| formula | space group | experimental value | method | remark | calculated band gap [eV] |
|---|---|---|---|---|---|
| monoclinic LiAmW₂O₈ | P2/c | - | HSE06 hybrid DFT | - | 2.9 |
| tetragonal LaIrSi | P4/nmm | LaIrSi (P213): band gap 0 eV (a metal, no gap) | HSE06 hybrid DFT | - | 0.5 |
| cubic Cs₂AgIrCl₆ | Fm-3m | - | HSE06 hybrid DFT | - | 2.2 |
| trigonal CsSrMn₂Br₈ | P-3 | - | HSE06 hybrid DFT | - | 0.0 |
| orthorhombic Ba₂ScInS₅ | Cmc2₁ | - | HSE06 hybrid DFT | - | 2.8 |
| rhombohedral AcMo₃(BO₃)₄ | R32 | - | r2SCAN+U | - | 4.3 |
| monoclinic AgScTe₃ | P2₁/m | - | HSE06 hybrid DFT | - | 0.1 |
| monoclinic Cs₂Au₂Hg | C2/c | - | HSE06 hybrid DFT | - | 0.1 |
| tetragonal GaHfTe | P4/nmm | - | r2SCAN meta-GGA | - | 0.0 |
| orthorhombic RbBePO₄ | Pna2₁ | - | HSE06 hybrid DFT | - | 7.1 |
| tetragonal NaLaTc₂O₈ | I-4 | - | HSE06 hybrid DFT | - | 1.5 |
| orthorhombic SrAg₂SnS₄ | I222 | - | HSE06 hybrid DFT | - | 1.1 |
| monoclinic IrSbP | P2₁/c | - | HSE06 hybrid DFT | - | 1.5 |
| tetragonal CsKCdF₄ | I4mm | - | HSE06 hybrid DFT | - | 6.0 |
| HfZrS3 | C2/m | - | HSE06 hybrid DFT | - | 0.0 |
| C18H48GeSi3Sn | R3 | - | HSE06 hybrid DFT | - | 5.5 |
| orthorhombic K₂H(BH₄) | Imm2 | - | HSE06 hybrid DFT | - | 4.9 |
| tetragonal LaAuN | I4/mmm | - | r2SCAN meta-GGA | - | 0.4 |
| rhombohedral KErO₂ | R-3m | - | GW (G0W0 from r2SCAN) | 4f levels left out | 6.5 |
| Sn2Sb2Te5 | P-3m1 | - | HSE06 hybrid DFT | - | 0.0 |
| trigonal KBeAlH₆ | P312 | - | HSE06 hybrid DFT | - | 3.7 |
| monoclinic K₃PmSm₂Se₆ | C2/m | - | HSE06 hybrid DFT | 4f levels left out | 2.6 |
| Mg2ZrRh4Ge | P4/mmm | - | HSE06 hybrid DFT | - | 0.0 |
| rhombohedral AgAuBi₆ | R-3 | - | r2SCAN+rVV10 | - | 0.0 |
| orthorhombic Rb₂Pa₂Te₅ | Cmce | - | r2SCAN+rVV10 | - | 0.1 |
| orthorhombic BiF₃ | Cmcm | - | r2SCAN+rVV10 | - | 4.9 |
| monoclinic Li₂CuAs₂ | C2/m | - | HSE06 hybrid DFT | - | 0.0 |
| α-SrBr₂ | - | - | r2SCAN+rVV10 | - | 5.0 |
| orthorhombic Mg₂AgSn₂ | Cmmm | - | r2SCAN meta-GGA | - | 0.0 |
| orthorhombic Ta₂Nb₃O₁₂ | Pbcn | - | HSE06 hybrid DFT | - | 0.0 |
| BaCu2Se2 | P-3m1 | BaCu2Se2 (Pnma): optical gap 1.8 eV (roughly, at room temperature, by optical transmission and diffuse reflectance, on a polycrystal) | HSE06 hybrid DFT | - | 1.6 |
| VRh5 | Cmmm | - | HSE06 hybrid DFT | - | 0.0 |